DFT results

crystal  symmetry  system  method  remark  calculated VBM–CBM gap [eV]  experiment
InAl3Sb2As2  R3m, rhombohedral  using the InGa3Sb2As2 cell parameters  WC  -  0.22  -
MnFeNiGa  F-43m  -  hybrid DFT (HSE06)  -  0.00  -
In2AlPSb2  Imm2, orthorhombic  -  B3LYP  -  0.71  -
Cd6S3SeTe2  P3m1  -  DFT (PBEsol)  -  0.00  -
RbK3Na2As2  P3m1, trigonal  under uniaxial strain of -3% in the [11-20] direction, other dimensions fixed  DFT (LDA)  doubtful: the gap is so narrow that the bands may be crossed or inverted  0.06  -
RbZnSb  P63/mmc  -  TASK  -  1.43  -
AlIn3Ge2S2  C2, monoclinic  -  DFT (LDA)  -  0.21  -
ZrTiGe  I4/mmm, tetragonal  -  MS-PBEl  -  0.00  -
thorium nitride fluoride  R-3m, rhombohedral  under biaxial strain of +1.5% in the (0001) plane  TPSS  -  2.30  unstrained ThNF (R-3m): band gap 3.0 eV (approximate experimental value)
Ga5P3Sb2  Imm2  on the lattice of In5P3Sb2  HISS  -  0.00  -
Ca2CoPtN2  Pmmm, orthorhombic  -  hybrid DFT (HSE06)  -  0.00  -
In2GaAlP3Sb  Cm, monoclinic  under biaxial strain of +1% in the (001) plane  DFT (r2SCAN)  -  0.64  -